Q: What does r²SCAN give for Zn2CrNi3O8 (space group R-3m)?
A: The maximum local spin moment is 2.570 μB.

Task: estimate the GGA-PBEsol result for body-centered cubic Ru.
Answer: density of electronic states g(E) within roughly 0.2 eV on either side of the Fermi level 1.879 states/eV per atom and average v_F 3.839 10⁵ m/s

Task: estimate the LAK result for rhombohedral CdHgTe2 (space group R3m, no. 160).
Answer: theoretical energy band gap 0.28 eV

Q: What does GGA-PBEsol give for gamma-Fe (remark: not the ground state)?
A: The density of electronic states g(E) within roughly 0.2 eV on either side of the Fermi level is 1.633 states/eV per atom, the average v_F is 3.661 10⁵ m/s, the electron spin polarization in an energy window around E_F is 2.45 % and the maximum local spin moment is 0.859 μB.
In the lab, it shows an ordered moment of 0.7 μB (γ (fcc), for Fe, approximate, metastable γ-Fe at low temperature).

Task: estimate the MACE-MPA-0+D3(BJ) (machine-learned potential) result for Y2CdS4 thiospinel.
Answer: volume per atom 25.1 Å³ per atom

Q: What does DFT-LDA give for delta-HfN?
A: The density of electronic states g(E) within roughly 0.2 eV on either side of the Fermi level is 0.296 states/eV per atom and the average v_F is 11.12 10⁵ m/s.

Q: What does WC give for orthorhombic Na2SiO3 (space group Cmc21, no. 36) ((010) plane strained biaxially by +1%)?
A: The volume per atom is 13.1 Å³ per atom.
Experiment gives unstrained Na2SiO3 (Cmc21) a volume of 12.58 Å³/atom (diffraction).

Task: estimate the SevenNet-0 (machine-learned potential) result for hexagonal Sc4LiPb (space group P-6m2, no. 187) (remark: without LO-TO splitting).
Answer: highest-frequency Γ mode without LO–TO splitting 200 cm-1

Q: What does GGA-PBE give for wurtzite SiGe (space group P63mc)?
A: The lattice parameter along the a axis is 3.953 angstrom, the lattice constant c is 6.527 angstrom, the mass density is 3.788 g/cm^3, the average nearest-neighbor distance is 2.425 angstrom, the distance from silicon to the closest atom in its first coordination shell is 2.425 angstrom and the longest Si–X distance (X = first-shell neighbor) is 2.442 angstrom.

Q: What does PET-OMat-S (machine-learned potential) give for tetragonal K2TaSbO6 (space group P4/mmm, no. 123)?
A: The volume per atom is 13.0 Å³ per atom.

Q: What does PBE+D3(BJ) give for monoclinic Sn4S3Se2Te3 (space group Pm, no. 6) (uniaxial [010] strain of -1.2%)?
A: The theoretical energy band gap is 0.00 eV.

Task: estimate the GGA-PBE result for monoclinic Ga2S3 (space group Cc).
Answer: lattice parameter along the a axis 11.45 angstrom, unit-cell parameter b 6.565 angstrom, lattice constant c 7.148 angstrom, mass density 3.400 g/cm^3, average nearest-neighbor distance 2.287 angstrom and lattice parameter β (conventional cell) 121.1 deg
Measurements on it find a = 11.127, b = 6.412, c = 7.038 Å (monoclinic alpha'-Ga2S3, 300 K, powder XRD, on the paper's own axes) and a density of 3.74 g/cm³ (α, monoclinic).

Task: estimate the rigid-ion Morse (force field) result for cubic BaSnO3 (space group Pm-3m) (+1% uniaxial strain along [111]).
Answer: total energy per atom referenced to zero strain 1.047 meV per atom and σ (uniaxial, tension positive) 2.389 GPa

Task: estimate the MACE-MPA-0 (machine-learned potential) result for tetragonal La2ScAlO6 (space group P4/mmm, no. 123) (pressure: 2 GPa).
Answer: volume per atom 12.2 Å³ per atom

Q: What does GGA-PBEsol give for rhombohedral MgSnO3 (space group R32, no. 155)?
A: The G_VRH is 79.75 GPa, the Hill-averaged Young's modulus is 204.7 GPa, the elastic tensor component C11 is 273.4 GPa, the elastic tensor component C12 is 116.6 GPa and the elastic tensor component C13 is 94.48 GPa.

Task: estimate the r²SCAN result for HfTiN2 (space group Cm).
Answer: volume per atom 10.6 Å³ per atom

Task: estimate the GGA-PBEsol result for AgCuSnSe3 (space group Cm) (-1.5% uniaxial strain along [100]).
Answer: total energy per atom referenced to zero strain 1.173 meV per atom and σ (uniaxial, tension positive) -0.940 GPa

Q: What does GGA-PBEsol give for Ag2Cd (space group I4/mmm) (-0.75% biaxial strain in the (001) plane)?
A: The frequency of the lowest Γ-point optical mode (negative values denote imaginary frequencies) is 128.4 cm-1.

Task: estimate the GGA-PBEsol result for orthorhombic PdAuSn8 (space group C222, no. 21) (uniaxial [010] strain of +0.8%).
Answer: density of electronic states g(E) within roughly 0.2 eV on either side of the Fermi level 0.394 states/eV per atom, total energy per atom referenced to zero strain 0.342 meV per atom and σ (uniaxial, tension positive) 0.470 GPa

Task: estimate the PET-OMat-S (machine-learned potential) result for Pd2Ga (space group P-62m).
Answer: elastic tensor component C44 59.24 GPa

Task: estimate the r²SCAN result for orthorhombic PdCoSi2 (space group Pmc21, no. 26).
Answer: density of electronic states g(E) within roughly 0.2 eV on either side of the Fermi level 0.273 states/eV per atom

Task: estimate the PET-OMAD-S (machine-learned potential) result for orthorhombic Pb3Hf3N8 (space group Imm2, no. 44).
Answer: frequency of the lowest Γ-point optical mode (negative values denote imaginary frequencies) 36.41 cm-1

Q: What does GGA-PBEsol give for trigonal Al2AsSb (space group P3m1, no. 156) ((0001) plane strained biaxially by -3%)?
A: The theoretical smallest direct gap is 0.405 eV.

Q: What does LAK give for RuCo3NiSi10 (space group Imm2) (+3% biaxial strain in the (001) plane)?
A: The density of electronic states g(E) within roughly 0.4 eV on either side of the Fermi level is 0.340 states/eV per atom.

Task: estimate the PET-OMat-S (machine-learned potential) result for orthorhombic Bi2RuAlO6 (space group Pmm2, no. 25).
Answer: frequency of the lowest Γ-point optical mode (negative values denote imaginary frequencies) -95.50 cm-1

Q: What does PBE+D3 give for t-Te (uniaxial [1-100] strain of +2%) (remark: without LO-TO splitting)?
A: The highest-frequency Γ mode without LO–TO splitting is 138 cm-1.
In experiments on unstrained Te (P3121), the highest zone-centre phonon is 141.2 cm⁻¹ (powder, Raman).

Q: What does GGA-PBE give for InGaAl2O6 (space group Cm)?
A: The harmonic mean of the directional hole effective masses is 2.694 m0.

Q: What does PBE0@PBE give for a two-dimensional crystal of InGaO2 (remark: doubtful)?
A: The ionisation energy is 7.19 eV.

Task: estimate the BLYP result for wolframite-type NiWO4 (AFM stacking of FM (100) layers).
Answer: maximum local spin moment 1.485 μB
Experiment gives NiWO4 (P2/c) an ordered moment of 2.25 μB (single crystal, for Ni, single-crystal neutron diffraction).

Q: What does HSE06@PBE give for InAlN2 (space group Cm) (+1.2% uniaxial strain along [010])?
A: The theoretical smallest direct gap is 2.255 eV.
In experiments on Al0.5In0.5N (alloy, wurtzite, P63mc), the optical gap is 2.56 eV (film, sputtered on sapphire, degenerate n-type 10^20-10^21 cm-3, Burstein-Moss shifted).

Task: estimate the DFT-LDA result for Ba2TiSnO6 (space group P4/mmm).
Answer: volume per atom 13.1 Å³ per atom

Q: What does GGA-PBEsol give for Pb2InNbO6 (space group Amm2)?
A: The incompressibility is 94 GPa.